Calculated properties

[HSE] TiNb2Ru3 (P-3m1), (10-10) surface, 3.8 Å film: calculated band gap = 0.00 eV
[WC] triclinic ordered RbTe0.5Se0.5S2 (P1): calculated band gap = 1.32 eV
[HSE12s] orthorhombic Pt1 Ru6 Ta5 (Immm): calculated band gap = 0.00 eV
[MS2] monoclinic As2 Rh1 (001) surface (P2_1/c), 5.6 Å thick film: calculated band gap = 0.00 eV [experimental value: bulk As2 Rh1 (P21/c): optical gap = 1.15 eV (powder, 298 K, diffuse reflectance)]
[HSE] Zr3Ti3GeSi2 (P-62m), (10-10) surface, 18.2 Å film: calculated band gap = 0.00 eV
[HSEsol] hexagonal Nb1 S2 (P-6m2), isolated sheet, 4 ML: calculated band gap = 0.00 eV [experimental value: bulk Nb1 S2 (2H, P63/mmc): band gap = 0 eV (a metal, no gap)]
[HSE] Cu2Al, (001) film, about 8 Å thick ({0001} on the underlying hexagonal axes): calculated band gap = 0.00 eV
[r²SCAN] tetragonal B2 C1 Rh2 Y1 (100) surface (I4/mmm), 5.6 Å thick film: calculated band gap = 0.00 eV
[PBEsol+SOC] Ni: calculated band gap = 0.00 eV [experimental value: band gap = 0 eV (a metal, no gap)]
[HSE] C2 Mo1 V1, (10-10) thin film, ≈10 Å thick, C → B substitution at the outermost C sites: calculated band gap = 0.00 eV
[HSE12] monoclinic As1 Ca2 Ga1 Ge1 (010) surface (P2_1/m), 4.1 Å thick film: calculated band gap = 1.00 eV
[HSE] ZnCPN (Fdd2): calculated band gap = 2.64 eV
[HSE] trigonal As1 Bi1 S6 Sr1 (P312): calculated band gap = 0.80 eV
[HSE] orthorhombic Ru6 Sb1 Ti5 (Immm): calculated band gap = 0.00 eV
[GGA-PBEsol] Cu2Ni5 (C2/m): calculated band gap = 0.00 eV
[HSE] LaSeF (P63/mmc): calculated band gap = 2.66 eV [experimental value: band gap = 2.81 eV (powder, diffuse reflectance)]
[HISS+SOC] hexagonal C2 Ga1 Ta4 Zn1 (11-20) surface (P-6m2), 4.6 Å thick film: calculated band gap = 0.00 eV
[HSEsol] LaAsS (Pnma), (010) surface, 3.9 Å film: calculated band gap = 0.00 eV
[HISS] tetragonal C1 Ga1 Ti3 (101) surface (P4/mbm), 11.8 Å thick film: calculated band gap = 0.00 eV
[HSE12] Pb4STe2Se (C2/m): calculated band gap = 1.15 eV
[GGA-PBEsol] hexagonal Sc1 Zn6 Zr2 (P6/mmm): calculated band gap = 0.00 eV
[HSE] Zn3SiGe2C3S3 (P31m): calculated band gap = 2.44 eV
[r²SCAN] Cd1 Li2 Sb1, (110) thin film, ≈7 Å thick, Cd → Zn substitution at the outermost Cd sites: calculated band gap = 0.00 eV
[WC] orthorhombic ordered CuTa0.5Nb1.5Sb3 (Fmm2): calculated band gap = 0.00 eV